Calculated properties

NaMgBN2 (I-4m2)
functional: PBEsol on HSE06 bands + SOC
electron mobility averaged over all directions at 300 K: 66.96 cm2/V·s
in-plane (basal) electron mobility at 300 K: 70.29 cm2/V·s
electron mobility μ_e in the c direction at 300 K: 60.31 cm2/V·s

BN (F-43m), +1.5% shear strain between [110] and [001]
functional: PBEsol on HSE06 bands + SOC
electron mobility averaged over all directions at 300 K: 1229 cm2/V·s
direction-averaged hole drift mobility at 300 K: 412.4 cm2/V·s
experiment: BN (cubic, F-43m): hole mobility 500 cm²/(V s) (5e+18 carriers per cm³, Hall mobility, p-type); BN (zincblende, F-43m): electron mobility 200 cm²/(V s) (n-type, highest achieved, donor density 6e16 cm-3)

Si4C3Ge (I-42m)
functional: PBEsol on HSE06 bands + SOC
remark: doubtful
electron mobility averaged over all directions at 300 K: 2496 cm2/V·s
in-plane (basal) electron mobility at 300 K: 2771 cm2/V·s
electron mobility μ_e in the c direction at 300 K: 1948 cm2/V·s
longitudinal electron mobility (parallel to stress, 300 K): 1948 cm2/V·s
average electron mobility perpendicular to the stress at 300 K: 2771 cm2/V·s
direction-averaged hole drift mobility at 300 K: 199.7 cm2/V·s

MgZnSe2 (P-4m2)
functional: PBEsol on HSE06 bands + SOC
electron mobility averaged over all directions at 300 K: 441.5 cm2/V·s
in-plane (basal) electron mobility at 300 K: 442.7 cm2/V·s
electron mobility μ_e in the c direction at 300 K: 439.0 cm2/V·s
direction-averaged hole drift mobility at 300 K: 30.36 cm2/V·s
mobility of holes parallel to the basal plane at T = 300 K: 30.71 cm2/V·s
mobility of holes in the c direction at 300 K: 29.64 cm2/V·s

InAlN2 (Pmc21), -2.4% biaxial strain in the (010) plane
functional: PBEsol on HSE06 bands + SOC
electron mobility averaged over all directions at 300 K: 631.4 cm2/V·s
μ_n (∥ strain plane, avg., 300 K): 574.9 cm2/V·s
μ_e,⊥(300 K) along the strain-plane normal: 744.2 cm2/V·s
direction-averaged hole drift mobility at 300 K: 35.06 cm2/V·s
hole mobility at 300 K averaged over directions in the strained plane: 49.61 cm2/V·s
component of the hole mobility tensor normal to the strained plane at 300 K: 5.941 cm2/V·s

SiGe (Imm2), -0.8% biaxial strain in the (001) plane
functional: PBEsol on HSE06 bands + SOC
remark: doubtful
electron mobility averaged over all directions at 300 K: 5177 cm2/V·s
μ_n (∥ strain plane, avg., 300 K): 4515 cm2/V·s
μ_e,⊥(300 K) along the strain-plane normal: 6501 cm2/V·s
direction-averaged hole drift mobility at 300 K: 1551 cm2/V·s
hole mobility at 300 K averaged over directions in the strained plane: 1510 cm2/V·s
component of the hole mobility tensor normal to the strained plane at 300 K: 1632 cm2/V·s

SnSi3 (R3m), +1.6% biaxial strain in the (0001) plane
functional: PBEsol on HSE06 bands + SOC
remark: doubtful
electron mobility averaged over all directions at 300 K: 493.9 cm2/V·s
μ_n (∥ strain plane, avg., 300 K): 669.7 cm2/V·s

MgZnO2 (R-3m), +1.6% uniaxial strain along [0001]
functional: PBEsol on HSE06 bands + SOC
electron mobility averaged over all directions at 300 K: 214.2 cm2/V·s
longitudinal electron mobility (parallel to stress, 300 K): 219.4 cm2/V·s
average electron mobility perpendicular to the stress at 300 K: 211.6 cm2/V·s

CsAgTe (P-6m2)
functional: PBEsol on HSE06 bands + SOC
remark: doubtful: differences from other cells or methods may come from unequal k-meshes, smearings or other settings
electron mobility averaged over all directions at 300 K: 463.5 cm2/V·s
in-plane (basal) electron mobility at 300 K: 602.0 cm2/V·s
electron mobility μ_e in the c direction at 300 K: 186.5 cm2/V·s
direction-averaged hole drift mobility at 300 K: 84.03 cm2/V·s
mobility of holes parallel to the basal plane at T = 300 K: 121.4 cm2/V·s
mobility of holes in the c direction at 300 K: 9.371 cm2/V·s

LiZrNO (P-6m2)
functional: PBEsol on HSE06 bands + SOC
electron mobility averaged over all directions at 300 K: 92.72 cm2/V·s
in-plane (basal) electron mobility at 300 K: 134.8 cm2/V·s
electron mobility μ_e in the c direction at 300 K: 8.581 cm2/V·s

Mg3ZnO4 (Cmmm)
functional: PBEsol on HSE06 bands + SOC
electron mobility averaged over all directions at 300 K: 240.4 cm2/V·s
μ_n (∥ strain plane, avg., 300 K): 245.6 cm2/V·s
μ_e,⊥(300 K) along the strain-plane normal: 230.2 cm2/V·s

MgZnSeTe (R3m), -1.6% biaxial strain in the (0001) plane
functional: PBEsol on HSE06 bands + SOC
electron mobility averaged over all directions at 300 K: 576.6 cm2/V·s
μ_n (∥ strain plane, avg., 300 K): 566.5 cm2/V·s
μ_e,⊥(300 K) along the strain-plane normal: 596.8 cm2/V·s
direction-averaged hole drift mobility at 300 K: 116.7 cm2/V·s
hole mobility at 300 K averaged over directions in the strained plane: 169.4 cm2/V·s
component of the hole mobility tensor normal to the strained plane at 300 K: 11.31 cm2/V·s

Al2CO (P-4m2)
functional: PBEsol on HSE06 bands + SOC
electron mobility averaged over all directions at 300 K: 511.9 cm2/V·s
in-plane (basal) electron mobility at 300 K: 313.0 cm2/V·s
electron mobility μ_e in the c direction at 300 K: 909.6 cm2/V·s
μ_n (∥ strain plane, avg., 300 K): 313.0 cm2/V·s
μ_e,⊥(300 K) along the strain-plane normal: 909.6 cm2/V·s
direction-averaged hole drift mobility at 300 K: 61.64 cm2/V·s

wurtzite CdS (P63mc), +1.5% biaxial strain in the (11-20) plane
functional: PBEsol on HSE06 bands + SOC
electron mobility averaged over all directions at 300 K: 379.6 cm2/V·s
μ_n (∥ strain plane, avg., 300 K): 385.1 cm2/V·s
μ_e,⊥(300 K) along the strain-plane normal: 368.4 cm2/V·s
direction-averaged hole drift mobility at 300 K: 33.10 cm2/V·s
hole mobility at 300 K averaged over directions in the strained plane: 18.56 cm2/V·s
component of the hole mobility tensor normal to the strained plane at 300 K: 62.19 cm2/V·s
experiment: CdS (P63mc): electron mobility 350 cm²/(V s) (300 K, undoped); unstrained CdS (P63mc): hole mobility 0.005 m²/(V s) (300 K, pure)

rhombohedral Al4C3 (R-3m), +0.75% biaxial strain in the (11-20) plane
functional: PBEsol on HSE06 bands + SOC
electron mobility averaged over all directions at 300 K: 260.0 cm2/V·s
μ_n (∥ strain plane, avg., 300 K): 257.0 cm2/V·s
μ_e,⊥(300 K) along the strain-plane normal: 266.1 cm2/V·s
direction-averaged hole drift mobility at 300 K: 45.91 cm2/V·s
hole mobility at 300 K averaged over directions in the strained plane: 16.41 cm2/V·s
component of the hole mobility tensor normal to the strained plane at 300 K: 104.9 cm2/V·s

GeSi7 (I-42m)
functional: PBEsol on HSE06 bands + SOC
electron mobility averaged over all directions at 300 K: 846.6 cm2/V·s
in-plane (basal) electron mobility at 300 K: 650.8 cm2/V·s
electron mobility μ_e in the c direction at 300 K: 1238 cm2/V·s
direction-averaged hole drift mobility at 300 K: 762.1 cm2/V·s
mobility of holes parallel to the basal plane at T = 300 K: 761.9 cm2/V·s
mobility of holes in the c direction at 300 K: 762.3 cm2/V·s

InP, +3.6% shear strain between [110] and [001]
functional: PBEsol on HSE06 bands + SOC
electron mobility averaged over all directions at 300 K: 4010 cm2/V·s
direction-averaged hole drift mobility at 300 K: 308.3 cm2/V·s
experiment: unstrained InP (F-43m): hole mobility 150 cm²/(V s) (low-field); unstrained InP (cubic, F-43m): electron mobility 4600 cm²/(V s) (300 K)

Al2AsSb (P3m1), -1% biaxial strain in the (0001) plane
functional: PBEsol on HSE06 bands + SOC
electron mobility averaged over all directions at 300 K: 3198 cm2/V·s
μ_n (∥ strain plane, avg., 300 K): 3402 cm2/V·s
μ_e,⊥(300 K) along the strain-plane normal: 2790 cm2/V·s
direction-averaged hole drift mobility at 300 K: 683.8 cm2/V·s
hole mobility at 300 K averaged over directions in the strained plane: 941.5 cm2/V·s
component of the hole mobility tensor normal to the strained plane at 300 K: 168.2 cm2/V·s

ZnAlAsSe (R3m), -0.5% biaxial strain in the (0001) plane
functional: PBEsol on HSE06 bands + SOC
electron mobility averaged over all directions at 300 K: 1051 cm2/V·s
μ_n (∥ strain plane, avg., 300 K): 987.2 cm2/V·s
μ_e,⊥(300 K) along the strain-plane normal: 1179 cm2/V·s
direction-averaged hole drift mobility at 300 K: 150.6 cm2/V·s
hole mobility at 300 K averaged over directions in the strained plane: 198.9 cm2/V·s
component of the hole mobility tensor normal to the strained plane at 300 K: 54.02 cm2/V·s

GeSi3 (P3m1)
functional: PBEsol on HSE06 bands + SOC
remark: doubtful
electron mobility averaged over all directions at 300 K: 636.2 cm2/V·s
in-plane (basal) electron mobility at 300 K: 866.0 cm2/V·s
electron mobility μ_e in the c direction at 300 K: 176.6 cm2/V·s
μ_n (∥ strain plane, avg., 300 K): 866.0 cm2/V·s
μ_e,⊥(300 K) along the strain-plane normal: 176.6 cm2/V·s
direction-averaged hole drift mobility at 300 K: 3627 cm2/V·s

rock-salt CaTe (Fm-3m), +4.5% biaxial strain in the (110) plane
functional: PBEsol on HSE06 bands + SOC
electron mobility averaged over all directions at 300 K: 60.45 cm2/V·s
μ_n (∥ strain plane, avg., 300 K): 57.36 cm2/V·s
μ_e,⊥(300 K) along the strain-plane normal: 66.62 cm2/V·s
direction-averaged hole drift mobility at 300 K: 66.16 cm2/V·s
hole mobility at 300 K averaged over directions in the strained plane: 49.04 cm2/V·s
component of the hole mobility tensor normal to the strained plane at 300 K: 100.4 cm2/V·s

chalcopyrite GaAlN2
functional: PBEsol on HSE06 bands + SOC
electron mobility averaged over all directions at 300 K: 1002 cm2/V·s
in-plane (basal) electron mobility at 300 K: 1021 cm2/V·s
electron mobility μ_e in the c direction at 300 K: 963.6 cm2/V·s
μ_n (∥ strain plane, avg., 300 K): 992.5 cm2/V·s
μ_e,⊥(300 K) along the strain-plane normal: 1021 cm2/V·s
experiment: Al0.5Ga0.5N (alloy, P63mc): electron mobility 33.6 cm²/(V s) (film, doped, 1.4e+18 carriers per cm³, 295 K, Hall mobility, van der Pauw Hall effect)

MgHfN2 (R-3m), -1.5% uniaxial strain along [0001]
functional: PBEsol on HSE06 bands + SOC
electron mobility averaged over all directions at 300 K: 299.7 cm2/V·s
longitudinal electron mobility (parallel to stress, 300 K): 291.0 cm2/V·s
average electron mobility perpendicular to the stress at 300 K: 304.1 cm2/V·s
direction-averaged hole drift mobility at 300 K: 51.33 cm2/V·s
hole mobility along the stress direction at 300 K: 89.44 cm2/V·s
average hole mobility perpendicular to the stress at 300 K: 32.27 cm2/V·s

Sc3AlN4 (Cmmm), -0.5% biaxial strain in the (001) plane
functional: PBEsol on HSE06 bands + SOC
electron mobility averaged over all directions at 300 K: 758.2 cm2/V·s
μ_n (∥ strain plane, avg., 300 K): 646.9 cm2/V·s
μ_e,⊥(300 K) along the strain-plane normal: 980.9 cm2/V·s
direction-averaged hole drift mobility at 300 K: 465.1 cm2/V·s
hole mobility at 300 K averaged over directions in the strained plane: 493.4 cm2/V·s
component of the hole mobility tensor normal to the strained plane at 300 K: 408.7 cm2/V·s